DFT results

crystal	space group	system	method	remark	atomic volume [A^3/atom]	measured
Sn2SiGeSe8	P-1	-	HSE06+D3(BJ)	-	22.7	-
AgHg2GaTe4	I-42m	-2.4% (001) biaxial strain	r2SCAN	-	32.5	-
MgSc2Pd3	P4/mmm	-	LDA	-	16.3	-
ZrSe2	P21/m	-	HSE06	-	23.3	-
2H-CuGaO2	-	-	r2SCAN	-	11.0	CuGaO2 (R-3m): volume 11.32 Å³/atom (diffraction)
BiFeB2O6	R-3	-	HISS	not the ground state	10.7	-
Ta2CrFe	Fm-3m	+2% (001) biaxial strain	TM	-	14.6	-
Na4H4TeS3	Cm	-	PBEsol	-	17.6	-